DFT results

compound  space group  functional  bulk modulus [GPa]  experimental value
hexagonal close-packed technetium  -  r²SCAN0  357  bulk modulus = 288 GPa (X-ray diffraction in a diamond anvil cell to 67 GPa)
C14 TiCr2  P63/mmc  PET-MAD, Reuss's bound at 300 K, on a structure that the potential relaxed and DFT didn't  161  bulk modulus = 159 GPa (C14)
reedmergnerite (NaSi$_3$BO$_8$)  -  r²SCAN  76  bulk modulus = 69.8 GPa (triclinic feldspar, B ordered in T1o, single crystal, 300 K, high-pressure single-crystal X-ray diffraction)
Lu2O3  Ia-3  SCAN  169  bulk modulus = 161 GPa (powder, sonic resonance)
olivine dicobalt silicate  -  GGA-PBEsol  148  bulk modulus = 148.2 GPa (olivine, single crystal, 298 K, adiabatic, Hill average of single-crystal constants, resonance)
EuO  Fm-3m  AM05  108  bulk modulus = 97 GPa (halite, 298 K, isothermal, K' fixed at 4)
Co3Al2Si3O12  Ia-3d  HSE  181  -
B2 thallium monobromide  -  PBE0  21  bulk modulus = 22.5 GPa